Calculated properties

- FrTaB2O6 [Pmn21]: DFT-HSE06 calculated least direct gap 5.26 eV, calculated band gap with spin-orbit coupling 4.92 eV
- wurtzite AlN [P63mc]: DFT-HSE06 calculated least direct gap 5.62 eV [observed: band gap = 6.2 eV (2H, direct)]
- Zn<sub>2</sub>RbAsTe [P3m1]: DFT-HSE06 calculated least direct gap 1.30 eV, density 4.93 g/cm³, energy above competing phases 8 meV/atom
- SrSnS2 [P4/mmm]: DFT-r2SCAN calculated least direct gap 0.15 eV
- Hg<sub>2</sub>SO<sub>4</sub> [C2]: DFT-HSE06 calculated least direct gap 3.78 eV
- Ga<sub>2</sub>Ba<sub>5</sub>Se<sub>8</sub> [Cmce]: DFT-HSE06 calculated least direct gap 2.85 eV
- BeNaSi<sub>2</sub>P [P3m1]: DFT-HSE06 calculated least direct gap 2.06 eV
- Hg<sub>8</sub>Sb<sub>3</sub>O<sub>4</sub>F<sub>15</sub> [P1]: DFT-HSE06 calculated least direct gap 3.36 eV
- Sc<sub>2</sub>BaF<sub>8</sub> [Amm2]: DFT-HSE06 calculated least direct gap 8.64 eV
- tetragonal AgCsCl<sub>2</sub>: r2SCAN+rVV10 calculated least direct gap 3.17 eV
- LiTaN2 [R-3m]: DFT-HSE06 calculated least direct gap 2.97 eV
- SrSiH<sub>6</sub> [R-3m]: DFT-HSE06 calculated least direct gap 3.99 eV
- InAsF6 [R-3]: DFT-HSE06 calculated least direct gap 4.95 eV
- kesterite CdCu<sub>2</sub>GeS<sub>4</sub>: DFT-HSE06 calculated least direct gap 1.62 eV [observed: CdCu2GeS4 (orthorhombic, Pmn21): band gap = 2.05 eV]
- B<sub>3</sub>AsSe<sub>6</sub> [R-3]: DFT-HSE06 calculated least direct gap 3.31 eV
- AgBr [P4/nmm]: HSE06+D3 calculated least direct gap 2.70 eV, density 6.66 g/cm³ [observed: AgBr (face centered cubic, Fm-3m): density = 6.47 g/cm³; AgBr (phase not stated): smallest direct gap = 4.44 eV (4.2 K, exciton peak plus binding energy, optical absorption)]
- SbTeI [P3m1]: rev-vdW-DF2 calculated least direct gap 0.79 eV
- AlLi<sub>2</sub>BS<sub>4</sub> [I-4]: r2SCANh calculated least direct gap 4.08 eV, density 2.16 g/cm³
- HfSb<sub>2</sub>O<sub>6</sub> [P3]: r2SCAN+D4 calculated least direct gap 2.26 eV
- rock-salt BaS [Fm-3m]: DFT-HSE06 calculated least direct gap 3.19 eV [observed: smallest direct gap = 3.94 eV (NaCl structure, 2 K, at X)]
- KNaLiP [P-3m1]: DFT-HSE06 calculated least direct gap 1.26 eV
- ZnCaNF [P4/nmm]: DFT-HSE06 calculated least direct gap 2.24 eV, density 4.47 g/cm³, energy above competing phases 190 meV/atom
- Zn<sub>4</sub>AgTe<sub>4</sub>Br [Cm]: DFT-HSE06 calculated least direct gap 2.17 eV
- B3 SrTe: DFT-HSE06 calculated least direct gap 3.68 eV, density 3.46 g/cm³ [observed: SrTe (Fm-3m): smallest direct gap = 3.6 eV (optical spectroscopy); SrTe (rock-salt, Fm-3m): density = 4.83 g/cm³]